## luzonite-type In3GaAs4 (100) [P-43m]
RPBE results
remark: on (100), C next to In, O to As and In, at a higher saddle than the lowest, with the bond at 1.63 Å
RPBE energy of the CO2 dissociation transition state relative to the gas-phase molecule and clean surface: 2.33 eV

## triclinic Li3Cr2(PO4)2F2 [P-1]
r2SCAN+U results
calculated minimum vertical gap between the valence and conduction bands: 1.24 eV

## orthorhombic Cu2SnTeS2 [Imm2]
r2SCAN meta-GGA results
calculated density: 5.36 g/cm³
energy relative to competing phases: 48 meV atom⁻¹
cohesive energy per atom: 3.52 eV atom⁻¹

## orthorhombic Zr2Be2Zn (001) [Cmmm], slab: large
the study of adsorption in BEEF-vdW (on RPBE's structures) results
standard deviation of the hydrogen adsorption energy over the BEEF-vdW ensemble: 0.09 eV

## Y2CuGe3 [Fmmm]
r2SCAN+rVV10 results
compression modulus: 96 GPa

## rhombohedral Mg3Pd4Sb [R-3m], neutral Sb vacancy, Sb-rich growth conditions
r2SCAN meta-GGA results
formation energy E_f: 2.16 eV

## orthorhombic Cu2GeTeSe2 [Imm2]
r2SCAN meta-GGA results
formation energy per atom: -0.23 eV atom⁻¹

## anatase titanium(IV) oxide [I4_1/amd], ion: O, by: vacancy, directions: 3
r2SCAN (on a learned potential's structures, which DFT didn't relax again where its forces were small, with any size correction from that potential's own relaxations) results
3D O vacancy migration barrier: 1.38 eV

## trigonal TmMn2O6 [P-31m]
r2SCAN+U results
remark: 4f levels left out
calculated band gap: 0.00 eV

## orthorhombic Ca3ZnO [Imma]
r2SCAN+rVV10 results
average volume per atom: 21.9 A^3/atom

## cubic BaSrZrSnO6 [F-43m]
derived from HSE06, and from the study of self-trapping (r2SCAN, with the carrier's self-interaction removed), with any spin-orbit correction results
calculated band gap (including any spin-orbit correction) minus the self-trapped electron level depth: 4.16 eV

## Dy3TeSe2 [P-3m1]
r2SCAN+rVV10 results
remark: 4f moments left out
magnetization M: 0.00 Bohr magnetons per atom

## cubic Ag3In [Fm-3m]
r2SCAN meta-GGA results
average volume per atom: 18.4 A^3/atom
measured: Ag3In (Pm-3m): volume = 17.79 Å³/atom (diffraction)

## β-cobalt monoaluminide
r2SCAN meta-GGA results
magnetization M: 0.00 Bohr magnetons per atom

## orthorhombic TaPtTe5 [Cmcm]
rev-vdW-DF2 results
magnetization M: 0.00 Bohr magnetons per atom

## CuAl2-type dimolybdenum boride (112)
r2SCAN meta-GGA results
work function: 3.87 eV